Crystal, Symmetry, System, Theory, Remark, Result, observed
B20 manganese silicide, -, -, r2SCAN, -, DOS within ~0.2 eV of E_F 0.400 states/eV per atom; spin polarization around the Fermi energy -3.34 %; highest spin magnetic moment among all atomic sites 2.144 μ_B, "ordered moment = 0.4 μB (B20, for Mn, approximate, helical ordered state)"
Sn₂SeS₃, No. 166, -, HSE06@PBE, "doubtful: the cells may differ in a second way, such as a distortion that only some of them made, so their differences needn't come from the stated change", theoretical bandgap 1.47 eV, -
WTiCS, No. 187, "bromine-on-sulfur substitution (Br_S) (next to 6 W), 1 in every 8 substituted", PBEsol, -, substitution energy 1.84 eV, -
AlGaP₂(112̄0) surface, No. 156, d_slab = 3.8 Å, HSE06@PBE, -, IP 6.36 eV, -
Sn2Si2CGe3, Pm, "Sb substituting for Sn (next to 2 C), 25% Sb", LAK, -, DOS within ~0.4 eV of E_F 0.099 states/eV per atom, -
IrAsI, No. 156, "nanosheet, 1 monolayer", PBE, -, DOS within ~0.2 eV of E_F 0.855 states/eV per atom, -
Co3Al4, Cm, -, PBEsol, -, heat of formation -0.36 eV per atom, -
TiCaN₂, No. 122, -, PBEsol, -, mass per unit volume 3.427 g/cc; ⟨d_NN⟩ 2.035 angstrom; unit-cell parameter a 5.364 angstrom; lattice constant c 7.810 angstrom; mean interatomic distance between titanium and its 4 nearest neighbouring atoms 1.917 angstrom, -
Al₂In₃P₄As, No. 160, -, PET-OMat-S (machine-learned potential), -, isotropic shear modulus μ (Hill approximation) 34.18 GPa; polycrystalline Young's modulus (Hill) 87.04 GPa; c11 114.5 GPa; c12 41.18 GPa; c13 34.08 GPa; c33 128.1 GPa, -
beta-trisilicon tetranitride(0001) surface, -, d_slab = 5.9 Å, WC, -, electron affinity χ 3.98 eV, Si3N4 (amorphous): electron affinity = 2.1 eV
delafossite CoPdO₂(112̄0) surface, No. 166, d_slab = 8.6 Å, PBE, -, DOS within ~0.2 eV of E_F 0.536 states/eV per atom, -
SiGe₇, No. 215, -, PBE, -, mean atomic volume 23.6 Å3/atom, -
Sn₃PbO₄, No. 25, "nanosheet, 2-layer slab", HSE06, doubtful, electron affinity χ 3.67 eV, -
Mo₃CrC₂N₂(112̄0) surface, No. 164, d_slab = 4.2 Å, LDA, -, net magnetization 0.07 μ_B/atom, -
Cr2SbBr2I, Pmm2, "sheet, 1 layer", rev-vdW-DF2, -, net magnetization 1.12 μ_B/atom, -
B2 YIr, Pm-3m, "(110) surface, 9.6 Å film", PBEsol, doubtful, vacuum work function 3.78 eV, -
WVN₂(100) surface, No. 44, d_slab = 7.0 Å, PET-OMAD-S (machine-learned potential), -, specific surface energy 2.89 J m-2, -
Ge₃Si₃C₂, No. 156, "gallium-on-silicon substitution (Ga_Si) (site 2 of 3), 1 in every 12 substituted", PBEsol, -, unit-cell parameter a 3.422 angstrom; lattice constant c 12.18 angstrom; average distance from the dopant site to its 3 nearest neighbors 2.123 angstrom; relative change in volume per atom 1.522 %, -
YLiNCl, No. 160, "neutral hydrogen in an interstitial position (Hᵢ), 28-site supercell", PBE, -, total magnetic moment per cell 1 μ_B; highest spin magnetic moment among all atomic sites 0.164 μ_B, -
alpha-tin(II) oxide, -, "nanosheet, 1 monolayer", PBE+D3(BJ), -, IP 5.44 eV, "SnO (P4/nmm): ionisation energy = 4.65 eV (film, p-type, measured in air, photoelectron spectroscopy in air)"
CdAgSb(110) surface, No. 216, d_slab = 6.9 Å, PBEsol, -, vacuum work function 4.57 eV, -
Cd2SSe, Pmn21, "(100) surface, 4.2 Å film", PET-OMAD-S (machine-learned potential), -, specific surface energy 0.30 J m-2, -
Ge3C, P2/m, -, r2SCAN, -, DOS within ~0.4 eV of E_F 0.148 states/eV per atom, -
Zn₂CdO₃, No. 44, "copper-on-zinc substitution (Cu_Zn), 1 in every 10 substituted", LDA, doubtful: it includes the strain energy of another functional's geometry, substitution energy 2.82 eV, -
Pd2GeSi, Pmma, "(100) surface, 4.9 Å film", PBE, -, ⟨d_NN⟩ 2.494 angstrom; height difference between the highest and lowest nuclei in the film 2.576 angstrom; minimum interatomic distance 2.459 angstrom, -
hexagonal close-packed nickel, -, -, PBE, doubtful, net magnetization 0.61 μ_B/atom, Ni (Fm-3m): saturation moment per atom = 0.616 μB
bismuth antimonide (BiSb), No. 160, "(112̄0) face, d_slab = 11.2 Å", PBE0@PBE, "doubtful: the step to a band edge, which was taken from another method's bands, may not hold here", electron affinity χ 3.96 eV, -
MoTaSe₄, No. 187, "arsenic-on-selenium substitution (As_Se) (next to 3 Mo), 1 in every 16 substituted", PBE+D3(BJ), -, substitution energy 1.20 eV, -
FeCo2, -, "(0001) film, about 12 Å thick ({111} on the underlying cubic axes), with Pd for the outermost Co", PBE, doubtful, ⟨d_NN⟩ 2.496 angstrom, -
MnP-type nickel monosilicide(001) surface, No. 62, d_slab = 11.2 Å, optB88-vdW, -, vacuum work function 4.52 eV, NiSi (Pnma): work function = 4.82 eV
AlGaTeO₆(100) surface, No. 113, d_slab = 9.1 Å, HSE06@PBE, -, IP 9.12 eV, -
SnSi₄C₅, No. 160, -, HSE06@PBE, -, theoretical maximum gap around the Fermi energy 1.939 eV; theoretical HOMO-LUMO gap 1.939 eV, -